DFT results

r2SCAN0 predicts that sodium metasilicate [Cmc2_1] has a calculated smallest direct gap of 7.158 eV.

PBEsol gives Ca2TiSnO6 [P4/mmm] (at 4 GPa) a calculated smallest direct gap of 3.213 eV.

HSE06@PBE gives ordered W0.5Mo0.5Te2 [P-3m1] (-1.6% biaxial strain in the (0001) plane) a calculated smallest direct gap of 1.606 eV.

PBE0@PBE predicts that Zn3STe2 [Cm] has a calculated smallest direct gap of 2.143 eV.

HSE06@PBE gives a nanosheet of Mg2SiSe6S a calculated smallest direct gap of 2.124 eV.

revPBE predicts that Sc2BiAlO6 [R3] has a calculated smallest direct gap of 2.613 eV.

PBEsol gives Ga4PAs3 [Pm] (at 0.5 GPa) a calculated smallest direct gap of 0.720 eV. Experiment gives Ga4PAs3 (alloy, F-43m) a band gap of 1.72 eV (film, photoluminescence).

RPBE gives a nanosheet of ZrSnS4 a calculated smallest direct gap of 0.823 eV.